HSE06 run on CaMgFeH6 (F-43m, #216) finished: calculated widest gap near the Fermi level = 4.045 eV, calculated gap between filled and empty levels = 4.045 eV
LDA run on CsPbBr3 (I4/mcm) finished: calculated widest gap near the Fermi level = 1.380 eV, calculated gap between filled and empty levels = 1.380 eV
optB88-vdW run on InGaO3 (R3c, #161), P_In defect, site fraction 1/8 finished: calculated widest gap near the Fermi level = 1.131 eV, calculated gap between filled and empty levels = 0.777 eV; vs experimental value: undoped InGaO3 (β-Ga2O3 type, C2/m): band gap = 3.3 eV (approximate)
WC run on Ga3Al3P5As (P3m1, #156), V_Ga^0 defect (site 3 of 3), 36 atoms/cell finished: calculated widest gap near the Fermi level = 0.760 eV, calculated gap between filled and empty levels = 0.000 eV
PBE0@PBE run on WMoTe4 (P-6m2, #187) finished: calculated widest gap near the Fermi level = 1.804 eV, calculated gap between filled and empty levels = 1.804 eV
PBEsol run on FePCl (Pmn21, #31), Fe_i^0 defect, 24 atoms/cell finished: calculated widest gap near the Fermi level = 0.208 eV, calculated gap between filled and empty levels = 0.208 eV
SCAN run on Si3GeO8 (Cmmm, #65) finished: calculated widest gap near the Fermi level = 4.739 eV, calculated gap between filled and empty levels = 4.739 eV
r²SCAN run on CdMg2ZnO4 (Pm, #6), Cd_i^0 defect, 32 atoms/cell finished: calculated widest gap near the Fermi level = 1.088 eV, calculated gap between filled and empty levels = 1.088 eV
HSE06 run on SiC (Imm2), under +2.25% of biaxial strain in the (110) plane finished: calculated widest gap near the Fermi level = 2.100 eV, calculated gap between filled and empty levels = 2.100 eV; vs experimental value: unstrained SiC (4H polytype, P63mc): band gap = 3.26 eV
LDA run on AgCrS2 (R3m, #160), V_Ag^0 defect, 28 atoms/cell finished: calculated widest gap near the Fermi level = 0.537 eV, calculated gap between filled and empty levels = 0.000 eV
PBE run on BaSrHf2O6 (Cmmm, #65), Fe_Hf defect, 25% Fe doping (remark: doubtful) finished: calculated widest gap near the Fermi level = 0.902 eV
r²SCAN run on InGaPAs (R3m, #160) finished: calculated widest gap near the Fermi level = 0.565 eV, calculated gap between filled and empty levels = 0.565 eV